Computed values

[PBEsol+DMFT] Cr5Te4 (chromium telluride) in I4/m: calculated E_gap = 0.00 eV
[vdW-DF] La-Ni-Zn-Ga compound La2Ni4ZnGa3 in P-4m2: calculated E_gap = 0.00 eV
[HSE06] Cu-V-Al compound CuVAl in I4mm: calculated E_gap = 0.00 eV
[HSE12s+SOC] La-Pt compound LaPt in P63/mmc: calculated E_gap = 0.00 eV; vs expt.: LaPt (Cmcm): band gap 0 eV (a metal, no gap)
[PBEsol] Nb-Co-Ir compound Nb2CoIr in Pmn21: calculated E_gap = 0.00 eV
[HSE06] Ta2V4FeIr in Pm, +1% uniaxial strain along [010], other dimensions held: calculated E_gap = 0.00 eV
[rev-vdW-DF2+SOC] NiO (nickel oxide) in Fm-3m: calculated E_gap = 0.00 eV; vs expt.: band gap 4.0 eV (rocksalt (cubic))
[N12-SX] face-centered cubic Ar: calculated E_gap = 10.14 eV; vs expt.: band gap 14.16 eV (solid, 4.2 K, exciton absorption series limit)
[evGW0@PBEsol] ZrSn2O6 (zirconium tin oxide) in P-31m: calculated E_gap = 5.05 eV
[HSE06] Hf2Ti4AuSb in Pm: calculated E_gap = 0.00 eV
[HSE06] YRu4Si6 (yttrium ruthenium silicide) in I-42m, -4.5% uniaxial strain along [110]: calculated E_gap = 0.00 eV
[HSE06] C10H14N4NiO10 in P-1, at 2 GPa: calculated E_gap = 3.95 eV
[r2SCAN+rVV10] Mg-Ti-Zn compound MgTiZn in P4/nmm, on the lattice of MgHfZn: calculated E_gap = 0.00 eV
[HSE06+D3] HP1-SiS2, +3.6% shear strain between [010] and [100]: calculated E_gap = 4.31 eV
[vdW-DF-cx] Au6InGe in I4/mmm: calculated E_gap = 0.00 eV
[r2SCAN] Mn8Zn in I4/mmm (remark: doubtful): calculated E_gap = 0.00 eV